formula & space group & case & theory & remark & result & experiment \\
\hline
BiInAg$_{9}$Au & Amm2, orthorhombic & - & WC & - & D(E) averaged from about 0.4 eV below to about 0.4 eV above E$_{F}$ 0.291 states/eV per atom & - \\
Fe$_{2}$AsI & P4mm, tetragonal & two-dimensional crystal, 2-layer & rev-vdW-DF2 & - & average nearest-neighbor distance ⟨d$_{NN}$⟩ 2.486 Å; geometric thickness (center to center of the outermost atoms) 9.811 Å; mean layer spacing 6.168 Å & - \\
KMgSb & P63mc & - & PBE0@PBE & - & calculated lowest direct band-gap energy E$_{dir}$ 1.873 eV & - \\
AlB2-type titanium diboride & P6/mmm, hexagonal & neutral B monovacancy, 24-atom cell, Ti-rich growth conditions & DFT (PBEsol) & - & E$_{form}$ 2.02 eV & - \\
Sc4GaN5 & C2/m & (110) surface, 11.9 Å film & DFT (PBEsol) & - & average nearest-neighbor distance ⟨d$_{NN}$⟩ 2.074 Å; film thickness t from the outermost nuclear positions 10.91 Å; minimum distance between any two atoms 1.887 Å & - \\
BAlSb$_{2}$ & R3m, rhombohedral & (11-20) facet, 4.0 Å thick film & MACE-MPA-0 (machine-learned potential) & - & surface energy γ 0.39 J m⁻² & - \\
W & Im-3m & (111) surface, 6.4 Å film & DFT (r2SCAN) & - & D(E) averaged from about 0.2 eV below to about 0.2 eV above E$_{F}$ 0.835 states/eV per atom & - \\
ordered In$_{0.5}$Ga$_{0.5}$S & R3m, rhombohedral & - & PBE+D3(BJ) & - & lowest optical-branch frequency at the BZ center (negative for an imaginary mode) 58.12 1/cm & - \\
NiFeSi$_{2}$ & Pmn2$_{1}$, orthorhombic & - & MACE-MPA-0 (machine-learned potential) & without LO-TO splitting & maximum zone-center phonon frequency (no LO-TO splitting) 357 1/cm & - \\
LiAgH2F4 & P2/m & - & DFT (PBEsol) & - & formation energy referenced to the R-3m phases of AgHF$_{2}$ and LiHF$_{2}$ 12.24 meV atom⁻¹ & - \\
ordered Hf$_{0.5}$Zr$_{0.5}$GeO$_{4}$ & C2, monoclinic & neutral F in an interstitial position, 24-atom supercell & DFT (PBEsol) & doubtful: it relaxed to a cell whose proportions differ from the given one's by over 8% & net μ$_{spin}$ per cell 1 Bohr magnetons; maximum atom-resolved spin moment 0.226 Bohr magnetons & - \\
Bi$_{2}$In$_{2}$Eu & P-3m1, trigonal & (10-10) facet, 4.6 Å thick film & DFT (PBEsol) & - & surface energy γ 0.61 J m⁻² & - \\
ordered Mg$_{0.5}$Zn$_{0.5}$O & R3m, rhombohedral & (11-20) facet, 9.7 Å thick film & hybrid DFT (HSE06) & - & electron affinity χ 3.07 eV & - \\
AlGa$_{2}$N$_{3}$ & P3m1, trigonal & neutral Ga monovacancy (site 1 of 2), 24-atom supercell & SCAN & - & net μ$_{spin}$ per cell 3 Bohr magnetons; maximum atom-resolved spin moment 0.281 Bohr magnetons & - \\
Cd$_{3}$Sc & P6$_{3}$/mmc, hexagonal & (0001) facet, 4.9 Å thick film & DFT (PBE) & - & surface energy γ 0.73 J m⁻² & - \\
TiSSe & P3m1 & sheet, 1 layer & r2SCAN+D3(BJ) & - & D(E) averaged from about 0.2 eV below to about 0.2 eV above E$_{F}$ 0.145 states/eV per atom & - \\
rocksalt lanthanum monoantimonide & Fm-3m, cubic & (001) facet, 19.6 Å thick film & DFT (PBE) & doubtful & D(E) averaged from about 0.2 eV below to about 0.2 eV above E$_{F}$ 0.106 states/eV per atom & - \\
NiAs-type CrSb & P63/mmc & (11-20) surface, 8.0 Å film & DFT (PBE) & - & magnetic moment per atom 1.50 Bohr magnetons per atom & - \\
ordered K$_{0.8}$Na$_{0.2}$Cl & Immm, orthorhombic & (010) facet, 6.2 Å thick film & DFT (PBEsol) & - & electron affinity χ 1.30 eV & - \\
Ag$_{3}$Au & P6$_{3}$/mmc, hexagonal & (0001) facet, 9.4 Å thick film & DFT (PBEsol) & doubtful & D(E) averaged from about 0.2 eV below to about 0.2 eV above E$_{F}$ 0.195 states/eV per atom & - \\
Nb$_{3}$CN$_{2}$ & Immm, orthorhombic & (010) facet, 6.6 Å thick film & DFT (PBE) & - & D(E) averaged from about 0.2 eV below to about 0.2 eV above E$_{F}$ 0.634 states/eV per atom & - \\
rhombohedral boron nitride & - & - & DFT (r2SCAN) & - & calculated lowest direct band-gap energy E$_{dir}$ 5.338 eV & BN (hexagonal (layered), P63/mmc): smallest direct gap = 6.42 eV (film, 300 K, photocurrent excitation spectroscopy) \\
Al$_{3}$CuNi$_{2}$ & Cmmm, orthorhombic & neutral Ni on the Cu site, 24-atom supercell & DFT (PBEsol) & - & average outward displacement of the defect's nearest neighbors -0.014 Å; maximum host-atom displacement 0.040 Å & - \\
ZrMoPt4Si6 & Pm & - & DFT (LDA) & - & D(E) averaged from about 0.4 eV below to about 0.4 eV above E$_{F}$ 0.288 states/eV per atom & - \\
ordered Mg$_{0.4}$Cd$_{0.2}$Zn$_{0.4}$Te & Imm2, orthorhombic & - & hybrid DFT (HSE06) & - & calculated lowest direct band-gap energy E$_{dir}$ 2.233 eV & - \\
cubic CaTiO3 & Pm-3m & - & DFT (PBEsol) & - & cell length a 3.844 Å; volumetric mass density 3.973 g/cm^3; average nearest-neighbor distance ⟨d$_{NN}$⟩ 2.081 Å; average distance between Ca and its 12 nearest neighbours 2.718 Å & a = 3.81 Å (perovskite (E2_1), indexed as cubic perovskite type); CaTiO3 (Pnma): density = 4 g/cm³ \\
MgHfN2 & I-42d & (110) surface, 8.6 Å film & DFT (PBEsol) & - & electron affinity χ 2.68 eV & - \\
L21 InNi$_{2}$Mn & - & neutral Ni monovacancy, 32-atom supercell & DFT (PBE) & - & average outward displacement of the defect's nearest neighbors -0.062 Å; maximum host-atom displacement 0.133 Å & - \\
diamond-cubic germanium & Fd-3m, cubic & (111) facet, 13.0-Å-thick slab passivated with hydrogen & DFT (LDA) & - & surface energy referenced to the bulk and molecular H$_{2}$ 0.278 J m⁻² & - \\
CuTa & R-3m, rhombohedral & (11-20) facet, 8.4 Å thick film & WC & - & calculated band gap 0.00 eV & - \\
Sn$_{2}$CuAu & - & (10-10)-cut slab, approximately 7 Å thick, with Ge on the outermost Sn sites & DFT (PBEsol) & - & D(E) averaged from about 0.2 eV below to about 0.2 eV above E$_{F}$ 0.419 states/eV per atom & - \\
Ni$_{2}$PdPtSiGe$_{3}$ & Pm, monoclinic & - & PET-OMat-S (machine-learned potential) & - & ΔH$_{f}$ -0.40 eV per atom & - \\